Calculated properties

[MS-B86bl] Sc2BiSe (space group R-3m): E_form = -1.13 eV atom⁻¹
[GGA-PBEsol] tetragonal Pb2ZnSnTe4 (space group #99): E_form = -0.24 eV atom⁻¹
[SevenNet-0+D3(BJ) (machine-learned potential)] Rb4Li2BiSb (space group Amm2): E_form = -0.41 eV atom⁻¹
[HSE] tetragonal Ni2CuGa (space group #123): E_form = -0.26 eV atom⁻¹
[r²SCAN] rhombohedral MgIn2SiO6 (space group #148): E_form = -2.31 eV atom⁻¹
[MACE-MPA-0+D3(BJ) (machine-learned potential)] monoclinic SiO2 (space group #9): E_form = -2.99 eV atom⁻¹; vs experiment: formation enthalpy = -907.4 kJ/mol, or -3.135 eV/atom (298.15 K, assessed thermochemical data)
[PET-MAD-S 1.6 (machine-learned potential)] hexagonal BaSi2 (space group #186): E_form = -0.37 eV atom⁻¹; vs experiment: BaSi2 (Pnma): formation enthalpy = -140 kJ/mol, or -0.484 eV/atom (powder, Knudsen effusion vapour pressures)
[r2SCAN+D3(BJ)] rhombohedral Sr3Sc4O9 (space group #146) (remark: doubtful: it includes the strain energy of another functional's geometry): E_form = -3.59 eV atom⁻¹
[r2SCAN+SOC] orthorhombic Mg2ZrIn5 (space group #21) (remark: doubtful: it includes the strain energy of another functional's geometry): E_form = -0.15 eV atom⁻¹
[PET-OMat-S+D3(BJ) (machine-learned potential)] Na2CdCl2Br2 (space group I4/mmm): E_form = -1.50 eV atom⁻¹
[GGA-PBEsol] tetragonal YRu2Cu2C (space group #123): E_form = -0.09 eV atom⁻¹
[r²SCAN] tetragonal LaGa2Ge2 (space group #139): E_form = -0.44 eV atom⁻¹
[rev-vdW-DF2] LiInS2 (space group Pmn21): E_form = -0.98 eV atom⁻¹
[LAK] tetragonal Hf2CB (space group #141): E_form = -0.73 eV atom⁻¹
[HSE] monoclinic KO2F2 (space group #12): E_form = -0.81 eV atom⁻¹
[r²SCAN] tetragonal AgCuZnSiSe4 (space group #82): E_form = -0.46 eV atom⁻¹
[MACE-MPA-0 (machine-learned potential)] hexagonal Ca3Al4Ga2 (space group #189): E_form = -0.35 eV atom⁻¹
[HSE] tetragonal RuNiCu (space group #99) (remark: doubtful: it relaxed to a cell whose proportions differ from the given one's by over 8%): E_form = 0.18 eV atom⁻¹
[PET-OMat-S (machine-learned potential)] rhombohedral Sc2InAlN4 (space group #160): E_form = -1.15 eV atom⁻¹
[r²SCAN] tetragonal La2Mn2O3Se2 (space group #139): E_form = -2.55 eV atom⁻¹
[r²SCAN] rhombohedral CsBiSTe (space group #160): E_form = -0.81 eV atom⁻¹
[GGA-PBEsol] tetragonal TiTaMg2 (space group #123): E_form = 0.31 eV atom⁻¹
[GGA-PBEsol] trigonal Ga4Al2As5Sb (space group #156): E_form = -0.27 eV atom⁻¹
[GGA-PBEsol] SnTaF6 (space group Fm-3m): E_form = -2.65 eV atom⁻¹
[r²SCAN] Ti4NbVSi4 (space group P4/m): E_form = -0.77 eV atom⁻¹
[HSE] trigonal TaMoN2 (space group #150): E_form = -0.73 eV atom⁻¹
[MACE-MPA-0 (machine-learned potential)] tetragonal Zr2Ti2PbGa (space group #107): E_form = -0.31 eV atom⁻¹
[rVV10] Bi2Te5 (space group C2/m): E_form = -0.03 eV atom⁻¹
[r²SCAN] orthorhombic Sc3Ir3Rh3Al2Ga (space group #44): E_form = -1.08 eV atom⁻¹
[r²SCAN] monoclinic Ag2Li2ZrO4 (space group #12): E_form = -1.89 eV atom⁻¹
[HSE] tetragonal Ir2PtNi (space group #119): E_form = 0.06 eV atom⁻¹
[HSE] tetragonal CuInCl4 (space group #82) (remark: doubtful: it relaxed to a cell whose proportions differ from the given one's by over 8%): E_form = -1.01 eV atom⁻¹